Simulation summary

Formula	Space group	Case	Functional	Remark	Volume per atom [A^3/atom]	lab value
rhombohedral MgZnSSe	R3m	(10-10)-plane biaxial strain: +2%	SCAN	-	23.0	-
tetragonal In4Ga2Sb3As3	P-4m2	-	PBEsol	-	29.4	-
hexagonal ordered Cu5Al0.5In0.5	P-62m	(0001)-plane biaxial strain: -2%	PBEsol	-	12.0	-
triclinic C6H14AgN4O12	P-1	(001)-plane biaxial strain: +1%	r2SCAN+D3(BJ)	-	9.2	-
pyrite-type PtN2	-	[001] axis strained uniaxially by +1%	PBEsol	-	9.3	-
Ru2Pt2PdMn2Ni	C2/m	-	PBEsol	-	13.3	-
monoclinic CrO2Cl2	P21	under an applied pressure of 1 GPa	r2SCAN+D3(BJ)	-	19.2	-
tetragonal Ni4Cd3Al	I4/mmm	-	r2SCAN+rVV10	-	13.8	-
rhombohedral PbZrO3	R-3	[0001] axis strained uniaxially by +1%	HSE06	doubtful: it relaxed to a cell whose proportions differ from the given one's by over 8%	19.2	unstrained PbZrO3 (Pbam): volume 14.25 Å³/atom (300 K, diffraction)
Au3Sn	Fm-3m	-	LDA	-	18.2	-
cubic TiMnFePt	F-43m	-	r²SCAN	doubtful	14.1	-
rhombohedral TaNbV2C3	R3m	-	PBEsol	-	10.9	-